compound & symmetry & system & theory & calculated largest spacing between adjacent energy levels near the Fermi level [eV] & calculated HOMO-LUMO gap [eV] & experiment \\
\hline
Si$_{7}$Sn & P-4m2, no. 115 & Al$_\text{Si}$ center (site 3 of 4), substitution level 1/28 & WC & 0.225 & 0.000 & - \\
MgO$_{2}$Pb & P4mm, no. 99 & neutral V$_\text{Pb}$ center (site 1 of 3), 24-atom host supercell & vdW-DF-cx & 0.782 & 0.000 & - \\
In$_{4}$SSe$_{3}$ & C2/m, no. 12 & Pb$_\text{In}$ center (site 4 of 4), with 6.25% lead & PBE0 & 0.288 & 0.000 & - \\
As$_{2}$In$_{5}$P$_{3}$ & I-4m2, no. 119 & - & PBE0 & 1.416 & 1.416 & As2In5P3 (alloy, F-43m): band gap = 0.93 eV (film, 4 K, photoluminescence) \\